DFT (r2SCAN) run on rutile MgF2 finished: formation enthalpy = -3.83 eV atom⁻¹; vs measured: formation enthalpy -1124.2 kJ/mol, or -3.884 eV/atom (sellaite, 298 K)
PET-OMAD-S (machine-learned potential) run on orthorhombic Sr2Pd2Al (100) surface [Fdd2], 5.1 Å film finished: surface energy σ = 0.88 J/m^2
DFT (r2SCAN) run on tetragonal Sr2Mg4InGe3 [P-4m2], V_Ge^{×} center (4-fold site), 30-atom cell, from the pure elements finished: E_f = 1.27 eV
DFT (r2SCAN) run on β-KBH4 finished: atomic volume = 12.0 Å³ per atom; vs measured: volume 12.01 Å³/atom (diffraction)
DFT (PBEsol) run on Al2PAs, (110) film, about 8 Å thick finished: calculated direct gap E_g,dir = 1.480 eV
DFT (r2SCAN) run on orthorhombic Li5NBr2 [Immm], Br_i^{×} center, 40-atom cell finished: total spin magnetic moment of the cell = 1 μ_B, maximum site-projected spin moment = 0.681 μ_B
MS1 run on orthorhombic MoCoNi2Si5 (100) surface [Imm2], 7.6 Å film finished: density of states within about 0.2 eV of the Fermi energy = 0.416 states/eV per atom
DFT-LDA run on orthorhombic Ir5Al [Cmmm], Fe_Ir center (site 1 of 3), 1 in 30 finished: density of states within about 0.4 eV of the Fermi energy = 0.929 states/eV per atom, spin polarisation in the vicinity of the Fermi level = -2.89 %, total spin magnetic moment of the cell = 2.098 μ_B, maximum site-projected spin moment = 2.143 μ_B
DFT (PBEsol) run on monoclinic Au5In [P2/m] finished: formation enthalpy = -0.09 eV atom⁻¹
DFT-LDA run on tetragonal Mg2ZrRh [P4mm] finished: density of states within about 0.4 eV of the Fermi energy = 0.714 states/eV per atom
vdW-DF-C09 run on monoclinic Hf2MoO6 [C2/m] finished: net magnetization = 0.22 μB per atom
DFT (r2SCAN) run on trigonal HfZrNb2N4 (11-20) surface [P3m1], 6.1 Å film finished: surface energy σ = 2.50 J/m^2
HSEsol run on ZrPd4Al3 [R-3m], (10-10) surface, 3.8 Å film finished: calculated VBM–CBM gap = 0.00 eV
DFT (PBEsol) run on monoclinic Fe3S4 [C2/m] (remark: doubtful: it relaxed to a cell whose proportions differ from the given one's by over 8%) finished: formation enthalpy = -0.57 eV atom⁻¹
r2SCAN+SOC run on tetragonal La2Rh3ZnP4 [P-4m2], In_Zn center, 1 in 4 finished: density of states within about 0.4 eV of the Fermi energy = 0.343 states/eV per atom
DFT (PBEsol) run on rhombohedral Sc8P3Te3S [R-3m], S_i^{×} center, 30-atom cell, from the pure elements finished: E_f = -4.35 eV
DFT (r2SCAN) run on monoclinic Ag3Al [C2/c], Au_Ag center (next to 8 Ag and 4 Al), 1 in 24 finished: density of states within about 0.4 eV of the Fermi energy = 0.271 states/eV per atom
hybrid DFT (HSE06) run on NbPd14Al [P4/mmm], neutral Pd vacancy (site 4 of 5), 32-atom cell finished: density of states within about 0.4 eV of the Fermi energy = 0.551 states/eV per atom
DFT (r2SCAN) run on monoclinic Cd3Zn3S4Se2 (100) surface [C2], 18.1 Å film finished: surface energy σ = 0.41 J/m^2
WC run on monoclinic ZrNbNO3 [P21] finished: calculated widest gap in the density of states around E_F = 2.486 eV, calculated energy separation between the highest filled and lowest empty states = 2.486 eV
MACE-MPA-0 (machine-learned potential) run on orthorhombic CsOsNO3 (010) surface [Pnma], 3.6 Å film finished: surface energy σ = 0.20 J/m^2
hybrid DFT (HSE06) run on Rb2SiS3 [C2/m], Sr substituting for Rb (5-fold site), 1 in 12 finished: calculated widest gap in the density of states around E_F = 3.732 eV, calculated energy separation between the highest filled and lowest empty states = 0.000 eV
hybrid DFT (HSE06) run on HgZnSe2 [I-42d], (110) surface, 8.3 Å film finished: average distance from each atom to its closest neighbor = 2.469 Å, separation of the film's two opposite outermost atomic planes = 6.925 Å, minimum interatomic distance = 2.394 Å
DFT (r2SCAN) run on tetragonal Y4P3Se [I4/mmm], P_i^{×} center, 32-atom cell, from the pure elements finished: E_f = 3.40 eV
DFT-LDA run on LaAl2Ge2, (11-20) surface slab, about 8 Å thick finished: density of states within about 0.2 eV of the Fermi energy = 0.543 states/eV per atom
DFT (r2SCAN) run on monoclinic CoIrGeSi3 [Cm] finished: calculated VBM–CBM gap = 0.00 eV
DFT (r2SCAN) run on Hf2Ta2NbC5 [I4/mmm], (001) surface, 11.2 Å film finished: average distance from each atom to its closest neighbor = 2.160 Å, separation of the film's two opposite outermost atomic planes = 9.154 Å, minimum interatomic distance = 2.044 Å
DFT (PBEsol) run on monoclinic La8P8Se7S [Pm] finished: formation enthalpy = -1.58 eV atom⁻¹
DFT (r2SCAN) run on triclinic CsRbBi2H2 [P1] (remark: doubtful) finished: atomic volume = 35.7 Å³ per atom
hybrid DFT (HSE06) run on monoclinic NbMoWPt2Si6 [Cm] finished: atomic volume = 14.4 Å³ per atom
WC run on rhombohedral PtCu3Al [R3m] finished: density of states within about 0.4 eV of the Fermi energy = 0.390 states/eV per atom
DFT (r2SCAN) run on CrVO4-type InPO4, Hg_In center, 1 in 8 finished: unit-cell edge length a = 5.360 Å, unit-cell edge length b = 8.049 Å, lattice parameter c = 6.859 Å, doped-site bond distance d_avg, averaged over the 6 nearest neighbours = 2.288 Å, lattice volume change on a per-atom basis = 1.414 %